Formula & Symmetry & System & Theory & Remark & Result & expt. \\
\hline
ordered In$_{0.5}$Sc$_{0.5}$N & No. 12 & - & DFT (PBEsol) & - & volume per atom 11.9 Å³/atom & - \\
Zn$_{2}$Co$_{6}$Mn$_{3}$Sb & No. 164 & - & DFT (PBE) & - & magnetic moment 1.06 μB per atom & - \\
PbZnS2 & R3m & on the lattice of PbCdS2 & DFT (PBE) & - & nearest-neighbor distance averaged over all atoms 2.583 Å; average Zn-site bond length (4 nearest neighbors) 2.513 Å & - \\
PdNiGeSi & Pmn21 & - & DFT (PBE) & - & density of states within about 0.2 eV of the Fermi energy 0.264 states/eV per atom & - \\
TiCoNiSi6 & P3m1 & - & DFT (PBE) & - & cell length a 3.691 Å; length of lattice vector c 10.86 Å; mass density 4.330 g/cm³; nearest-neighbor distance averaged over all atoms 2.336 Å; minimum first-shell coordination distance d$_{min}$ of Ti 2.611 Å; distance from titanium to the furthest atom in its first coordination sphere 2.846 Å & - \\
InSc$_{2}$N$_{3}$ & No. 71 & - & AM05 & - & calculated direct gap E$_{g}$,dir 1.591 eV & - \\
Ti$_{2}$PbCaO$_{6}$ & No. 99 & at 2.5 gigapascals & DFT (PBE) & - & calculated direct gap E$_{g}$,dir 2.779 eV & - \\
ordered Mg$_{0.5}$Zn$_{0.5}$O & No. 156 & (0001) plane strained biaxially by +3% & DFT (PBE) & - & lowest ω$_{opt}$(Γ) (< 0 if imaginary) 142.5 cm-1; orientationally averaged electronic relative permittivity ε$_{r}$,∞ 3.865; static refractive index n(0) averaged over directions 1.966 & - \\
Ga$_{5}$InN$_{5}$Sb & No. 156 & - & DFT-LDA & - & density of states within about 0.4 eV of the Fermi energy 0.108 states/eV per atom & - \\
Si$_{3}$C$_{5}$ & No. 215 & (001) plane strained biaxially by -0.75% & Tersoff (force field) & - & volume per atom 9.1 Å³/atom & - \\
ZrPtS2Se2 & P2/m & - & PET-OMat-S (machine-learned potential) & doubtful: it includes the strain energy of another functional's geometry & formation energy per atom -0.82 eV atom⁻¹ & - \\
NiMnSSe & No. 26 & +1% axial strain along [100] at fixed cross-section & DFT-LDA & - & magnetic moment 0.76 μB per atom & - \\
HfNBr & No. 59 & at 6 gigapascals & PBE+D3(BJ) & - & cell length a 3.501 Å; unit-cell parameter b 4.067 Å; length of lattice vector c 7.867 Å; mass density 8.077 g/cm³; nearest-neighbor distance averaged over all atoms 2.292 Å; minimum first-shell coordination distance d$_{min}$ of Hf 2.099 Å & HfNBr (Pmmn): a = 3.561, b = 4.117, c = 8.644 Å (diffraction, on the paper's own axes) \\
tetragonal HfO$_{2}$ & - & at 6 gigapascals & DFT-LDA & - & volume per atom 10.3 Å³/atom & HfO2 (P21/c) at ambient pressure: volume 11.53 Å³/atom (diffraction) \\
Au$_{2}$Li & No. 164 & - & DFT (PBEsol) & - & θ$_{D}$ from the mean sound velocity 191.0 K & - \\
cubic Cs3Sb & Fm-3m & +1.2% uniaxial strain along [110] & HSE06@PBE & - & calculated direct gap E$_{g}$,dir 1.793 eV & unstrained Cs3Sb (alloy, Fd-3m): band gap 1.6 eV (300 K) \\
CuH & No. 186 & - & rSCAN & - & calculated band gap 0.86 eV & - \\
MoReTe$_{4}$ & No. 187 & - & DFT (PBE) & - & density of states within about 0.2 eV of the Fermi energy 0.646 states/eV per atom & - \\
ordered Ba$_{0.25}$Sr$_{0.25}$Ca$_{0.5}$TiO$_{3}$ & No. 139 & (001) plane strained biaxially by +2% & DFT (PBE) & - & cell length a 5.674 Å; length of lattice vector c 15.52 Å; mass density 4.576 g/cm³; nearest-neighbor distance averaged over all atoms 2.120 Å; minimum first-shell coordination distance d$_{min}$ of Ti 1.900 Å; distance from titanium to the furthest atom in its first coordination sphere 2.006 Å & - \\
TiGeO4 & Cmmm & +1.6% biaxial strain in the (001) plane, other dimensions held & DFT (PBE) & - & nearest-neighbor distance averaged over all atoms 1.936 Å; minimum first-shell coordination distance d$_{min}$ of Ti 1.950 Å; distance from titanium to the furthest atom in its first coordination sphere 2.056 Å & - \\
TiTaMo & Imma & - & PET-OMat-S (machine-learned potential) & - & Hill-averaged shear modulus G$_{H}$ 67.06 GPa; polycrystalline Young's modulus (Hill) 180.7 GPa; Hill-averaged Poisson ratio 0.347; speed of sound (longitudinal, polycrystalline) 5.203 km/s; aggregate shear-wave velocity V$_{S}$ 2.518 km/s; θ$_{D}$ from the mean sound velocity 327.7 K & - \\
Cs$_{2}$Se$_{3}$ & No. 36 & cell parameters taken from Cs$_{2}$Te$_{3}$ & DFT (PBEsol) & - & bulk modulus K 3 GPa & - \\
rock-salt PbTe & Fm-3m & - & MS2 & - & volume per atom 33.3 Å³/atom & volume 33.90 Å³/atom (diffraction) \\
rock-salt GaP & Fm-3m & - & GFN1-xTB (tight binding) & - & energy difference ΔE with respect to the wurtzite phase 341.6 meV per atom & - \\
ordered HgGaS$_{0.25}$Se$_{1.75}$ & No. 156 & - & r2SCAN+D3(BJ) & - & density of states within about 0.4 eV of the Fermi energy 0.456 states/eV per atom & - \\
Ta$_{2}$SrNa$_{2}$Te$_{7}$ & No. 139 & - & SevenNet-l3i5 (machine-learned potential) & - & volume per atom 34.9 Å³/atom & - \\
B$_{2}$NSb & No. 156 & - & DFT (r2SCAN) & - & density of states within about 0.2 eV of the Fermi energy 0.213 states/eV per atom; Fermi velocity averaged over the Fermi surface 4.155 10⁵ m/s & - \\
GeSiN$_{2}$O & No. 8 & (001) plane strained biaxially by -1% & DFT (PBEsol) & - & m$_{e}$* 0.45 mₑ & - \\
Te & No. 12 & at 0.5 gigapascals & rev-vdW-DF2 & doubtful: it relaxed to a cell whose proportions differ from the given one's by over 8% & density of states within about 0.4 eV of the Fermi energy 0.573 states/eV per atom & - \\
1T-PdTe$_{2}$ & - & at 2 gigapascals & DFT (PBE) & - & volume per atom 25.1 Å³/atom & PdTe2 (P-3m1) at ambient pressure: volume 23.90 Å³/atom (113 K, diffraction) \\
ordered Ni$_{3}$Li$_{3}$ZnSn$_{0.5}$Ge$_{0.5}$ & No. 42 & - & DFT-LDA & - & volume per atom 11.6 Å³/atom & - \\
MoCrN$_{2}$ & No. 164 & - & DFT-LDA & doubtful & volume per atom 8.7 Å³/atom & - \\